Calculated properties

Calculations on B4 MgSe (-4.5% biaxial strain in the (10-10) plane, other dimensions held) with r2SCAN yield a calculated band gap of 3.7 eV. As measured, unstrained MgSe (zinc blende, F-43m) has a band gap of 4.05 eV (300 K). With BEEF-vdW, we obtain for orthorhombic ordered NbAs0.5P0.5 in No. 44 a calculated band gap of 0.0 eV. With HSE06, we obtain for Cs2AgBiBr6 in Fm-3m a calculated band gap of 2.2 eV. In the lab, it shows a band gap of 2.19 eV (double perovskite, earlier high-pressure experiment). With HSE06, we obtain for Zr2MgAl in Cmmm (on the lattice of Zr2ZnAl) a calculated band gap of 0.0 eV. With r2SCAN, we obtain for YSc2AlN4 in R-3m (+1.6% biaxial strain in the (10-10) plane) a calculated band gap of 0.6 eV. Calculations on tetragonal LaCoSb2 in No. 129 with r2SCAN yield a calculated band gap of 0.0 eV. Calculations on orthorhombic ordered In0.25Ga0.75P in No. 25 with TASK yield a calculated band gap of 2.2 eV. Calculations on NiAs-type BaO (-1% biaxial strain in the (11-20) plane) with sX-LDA yield a calculated band gap of 3.5 eV. As measured, unstrained BaO (phase not stated) has a band gap of 3.8 eV (123 to 303 K).